Calculated properties

Formula & Space group & System & measured & Theory & Result \\
\hline
scandium indium aluminum nitride Sc$_2$InAl$_2$N$_5$ & R3m & - & - & GGA-PBEsol & a-axis lattice constant 3.078 Å; c 37.70 Å \\
metallic silver & - & (111)-oriented slab, ~12 Å thick & - & GGA-PBEsol & a-axis lattice constant 2.867 Å; mean NN distance 2.867 Å; thickness between the outermost atoms 9.376 Å \\
AgCrSeTe & R3m & - & - & DFT-LDA & a-axis lattice constant 3.766 Å; c 20.95 Å; mass density 7.094 g/cc; mean NN distance 2.575 Å; smallest interatomic separation 2.542 Å \\
Mo2S2SeTe & P3m1 & Cl substituting for Te, 1 in 4 & - & rev-vdW-DF2 & a-axis lattice constant 3.259 Å; c 12.98 Å; average distance from the dopant site to its 3 nearest neighbors 2.489 Å; relative change in mean atomic volume -1.681 % \\
ScGeSbTe$_4$ & R3m & - & - & r2SCAN+rVV10 & a-axis lattice constant 4.172 Å; c 41.99 Å \\
Zn$_5$Se$_4$Te & I-4m2 & - & - & GGA-PBEsol & a-axis lattice constant 4.057 Å; c 28.52 Å \\
scandium aluminum nitride ScAl$_2$N$_3$ & P-3m1 & carbon-on-nitrogen substitution (next to 1 Al and 4 Sc), 1 out of 18 & - & GGA-PBE & a-axis lattice constant 3.516 Å; c 12.70 Å; average distance from the dopant site to its 5 nearest neighbors 2.140 Å; relative change in mean atomic volume 0.747 % \\
hafnium tantalum carbide HfTaC$_2$ & R-3m & - & Ta0.5Hf0.5C (alloy, rock salt, Fm-3m): density 13.6 g/cm³ (X-ray diffraction) & DFT-LDA & a-axis lattice constant 3.174 Å; c 15.61 Å; mass density 14.03 g/cc; mean NN distance 2.234 Å; smallest interatomic separation 2.221 Å \\
PbSi$_2$C$_3$ & Imm2 & - & - & GGA-PBE & a-axis lattice constant 3.277 Å; b 9.913 Å; c 4.707 Å; mass density 6.502 g/cc; mean NN distance 1.950 Å; smallest interatomic separation 1.883 Å \\
TiNiSi & P4/nmm & - & - & GGA-PBE & a-axis lattice constant 3.609 Å; c 6.209 Å \\
Ga3AlP4 & Amm2 & Pb substituting for Ga (site 2 of 2), 1 in 12 & - & GGA-PBE & a-axis lattice constant 3.930 Å; b 7.861 Å; c 11.12 Å; average distance from the dopant site to its 4 nearest neighbors 2.682 Å; relative change in mean atomic volume 2.824 % \\
θ-aluminum(III) oxide & C2/m & - & a = 11.795, b = 2.91, c = 5.621 Å (powder, diffraction structure refinement, on the paper's own axes), density 3600 kg/m³ (θ, approximate value) & r²SCAN & a-axis lattice constant 11.80 Å; b 2.909 Å; c 5.619 Å; mass density 3.621 g/cc; mean NN distance 1.785 Å; angle between the a and c axes of the conventional cell 104.1 ° \\